Simulation summary

| compound | space group | functional | volume [Å3/atom] | observed |
|---|---|---|---|---|
| Ir1 Ni2 Sc1 | P4/mmm, tetragonal | DFT (r2SCAN) | 13.4 | - |
| Bi1 Pt1 Sc1 | F$\bar{4}$3m, cubic | DFT (r2SCAN) | 22.8 | - |
| Ag1 Cl6 Pb2 Tl1 | R3, rhombohedral | r2SCAN+rVV10 | 30.0 | - |
| Tl2NiBr5 | I4mm | r2SCAN+U+rVV10 | 31.0 | - |
| Ba2 Hf1 In1 O6 | Fm$\bar{3}$m, cubic | DFT (r2SCAN) | 14.9 | - |
| Ba1 Cs1 I4 Li1 | P2$_{1}$/m, monoclinic | r2SCAN+rVV10 | 42.8 | - |
| HgV2Te4 | C2/m | r2SCAN+rVV10 | 27.0 | - |
| Ag1 S2 Y1 | Pnma, orthorhombic | DFT (r2SCAN) | 20.6 | - |
| Mg1 O4 Se1 | I$\bar{4}$, tetragonal | DFT (r2SCAN) | 18.5 | - |
| S5 Tl2 | P2$_{1}$2$_{1}$2$_{1}$, orthorhombic | r2SCAN+rVV10 | 25.7 | volume 25.97 Å³/atom (diffraction) |
| Hf4Ni3Rh | Pmm2 | DFT (r2SCAN) | 16.5 | - |
| Ca5Ta4O15 | P-3m1 | DFT (r2SCAN) | 12.7 | - |
| Ge3 Ni12 Si1 | P4/mmm, tetragonal | DFT (r2SCAN) | 10.9 | - |
| H6 Ni2 Pa1 | P6/mmm, hexagonal | DFT (r2SCAN) | 7.5 | - |
| Al3 Mn1 Ru4 | P4/mmm, tetragonal | DFT (r2SCAN) | 13.2 | - |
| Al2 La1 Ni2 | P4/nmm, tetragonal | DFT (r2SCAN) | 17.6 | - |
| MoO2IBr | Cc | r2SCAN+rVV10 | 23.5 | - |
| S4 Ti3 V1 | P2/m, monoclinic | DFT (r2SCAN) | 15.3 | - |
| Cu3 Mn1 S2 Se2 | Cmm2, orthorhombic | DFT (r2SCAN) | 20.8 | - |
| Cl1 Cu1 La1 Nb2 O7 | P4/mmm, tetragonal | r2SCAN+U | 14.7 | - |
| C1 Ca1 Ge2 Mo2 | P4/mmm, tetragonal | DFT (r2SCAN) | 16.6 | - |
| Cr1 O6 Sn1 Sr2 | C2/m, monoclinic | r2SCAN+U | 12.2 | - |
| Au5 La1 Sc4 | P4/mmm, tetragonal | DFT (r2SCAN) | 20.6 | - |
| Ag1 S5 Y7 | Cmcm, orthorhombic | DFT (r2SCAN) | 22.9 | - |